First-principles data

trigonal WNb₄Ta₃C₄ [P3m1, trigonal] / MACE-MPA-0 (machine-learned potential) (remark: without LO-TO splitting) / top zone-centre optical mode 606 cm-1
monoclinic SnGeSiO₆ [P2, monoclinic] / MACE-MPA-0 (machine-learned potential) (remark: without LO-TO splitting) / top zone-centre optical mode 1029 cm-1
tetragonal Cr₂CsP₂ [I4/mmm, tetragonal] / r2SCAN meta-GGA (remark: without LO-TO splitting) / top zone-centre optical mode 374 cm-1
monoclinic Hf₆CN₅ [C2/m, monoclinic] / PET-OMAD-S (machine-learned potential) (remark: without LO-TO splitting) / top zone-centre optical mode 647 cm-1
cubic Na3SbSe4 [I-43m] / DFT (PBEsol) (remark: without LO-TO splitting) / top zone-centre optical mode 246 cm-1
hexagonal hafnium(III) nitride [P6₃/mmc, hexagonal] / DFT (PBE) (remark: without LO-TO splitting) / top zone-centre optical mode 645 cm-1
t-hafnium(IV) oxide / r2SCAN meta-GGA (remark: without LO-TO splitting) / top zone-centre optical mode 676 cm-1; vs expt.: HfO2 (P21/c): highest zone-centre phonon = 773 cm⁻¹ (Raman scattering)
monoclinic Sn₃Ge₇C₂ [Cm, monoclinic] / PET-OMAD-S (machine-learned potential) (remark: without LO-TO splitting) / top zone-centre optical mode 608 cm-1
4H-germanium, +1.5% biaxial strain in the (10-10) plane / Tersoff (force field) (remark: without LO-TO splitting) / top zone-centre optical mode 326 cm-1; vs expt.: unstrained Ge (diamond cubic, Fd-3m): highest zone-centre phonon = 300.5 cm⁻¹ (300 K, micro-Raman spectroscopy)
rhombohedral Ru₄GeSi₃ [R3, rhombohedral], +3.6% biaxial strain in the (11-20) plane / r2SCAN meta-GGA (remark: without LO-TO splitting) / top zone-centre optical mode 432 cm-1
In4AlBAs6 [C222] / PET-OMAD-S (machine-learned potential) (remark: without LO-TO splitting) / top zone-centre optical mode 499 cm-1
tetragonal Pt₂Co₃Fe₅ [P4/mmm, tetragonal] / MACE-MPA-0 (machine-learned potential) (remark: without LO-TO splitting) / top zone-centre optical mode 256 cm-1